First-principles data

rhombohedral ScAlN₂ in R3m, at 16 GPa | DFT (LDA) | cell volume per atom 11.1 Å3/atom
rhombohedral Ag₂SnSb₂ in R3̄m, cell parameters taken from Au₂SnSb₂ | HLE17 | computed band gap Eg 0.00 eV
orthorhombic HfZr₃C₂N₂ in Pmmm | PET-MAD-S 1.6 (machine-learned potential) | E_form -1.58 eV/atom
TaTiSn2C4 in P3m1 | PET-OMat-S (machine-learned potential) | GH 48.93 GPa | Hill Young's modulus EH 131.4 GPa | elastic stiffness constant C11 242.6 GPa | elastic stiffness constant C12 104.5 GPa | elastic stiffness constant C13 80.56 GPa | elastic stiffness constant C33 241.7 GPa
cubic cadmium peroxide, (110) biaxial strain, ε = -1.2% | DFT (r2SCAN) | computed direct gap Eg,dir 1.970 eV
brownmillerite Sr2In2O5 in Ima2, +0.8% uniaxial strain along [100] | hybrid DFT (HSE06) | computed direct gap Eg,dir 2.288 eV
HfPdNiGa in F-43m | MACE-MPA-0 (machine-learned potential) (remark: without LO-TO splitting) | maximum zone-center phonon frequency (no LO-TO splitting) 167 1/cm
α-OsP4 in P21/c | DFT (PBEsol) | GH 116.0 GPa | Hill Young's modulus EH 286.8 GPa | isotropic Poisson ratio (VRH) 0.236 | longitudinal wave velocity of the polycrystalline aggregate 7.023 km/s | S-wave velocity of the polycrystalline material 4.125 km/s
tetragonal AgCu₈ in I4/mmm, (001) biaxial strain, ε = +2.4% | EAM (force field) | E_strain 4.411 meV atom⁻¹ | avg. in-plane stress (+ = tension) 2.237 GPa
SrThF6 in Fm-3m | r2SCAN+SOC | E_form -4.26 eV/atom
LiN3 in R-3m | MS1 | electron effective mass m* 1.77 m_e
monoclinic nitrogen dioxide in P2₁/c, at 4 GPa | rVV10 | cell volume per atom 10.8 Å3/atom; vs measured: NO2 (P21/c) at ambient pressure: volume = 13.54 Å³/atom (228 K, diffraction)
hexagonal Li₇Sb in P6̄m2, cell parameters taken from Mg₇Sb | DFT (r2SCAN) | density of states within about 0.2 eV of the Fermi energy 0.263 states/eV per atom
trigonal GeBi₄Te₇ in P3̄m1, -0.8% uniaxial strain parallel to [112̄0] | GFN1-xTB (tight binding) | E_strain 0.208 meV atom⁻¹ | applied uniaxial stress (σ > 0 for tension) -0.321 GPa
Ta2CuAs4 in P-4m2 | DFT (r2SCAN) | cell volume per atom 17.4 Å3/atom
tetragonal RuNiCu in I4mm | LDA (VWN) | density of states within about 0.2 eV of the Fermi energy 1.236 states/eV per atom | ⟨vF⟩ 2.838 10⁵ m/s
cubic LiZrIrNi in F4̄3m | hybrid DFT (HSE06) | E_form -0.48 eV/atom
TiP-type hafnium phosphide in P6₃/mmc | DFT (r2SCAN) | E_form -1.44 eV/atom
Y5Mg in P-6m2 | r2SCAN+SOC | density of states within about 0.2 eV of the Fermi energy 1.741 states/eV per atom
monoclinic CsK₂Co₃Se₆ in C2/m | DFT (r2SCAN) | highest zone-center phonon frequency of the computed cell 274.6 1/cm | ΔH_mix relative to KCoSe₂ (R3̄m) and CsCoSe₂ (R3̄m) 11.87 meV atom⁻¹
RuSi in C2/m | GAM | cell volume per atom 14.3 Å3/atom
orthorhombic Ta₃W₄Ru in Pmm2 | DFT (PBEsol) | θD^el 313.2 K
τ-manganese aluminum, under uniaxial strain of +1% in the [100] direction, other dimensions fixed | hybrid DFT (HSE06) | computed band gap Eg 0.00 eV
thortveitite-type In2Ge2O7 in C2/m, +1.5% biaxial strain in the (001) plane, other dimensions held | DFT (r2SCAN) | E_strain 5.885 meV atom⁻¹ | avg. in-plane stress (+ = tension) 4.701 GPa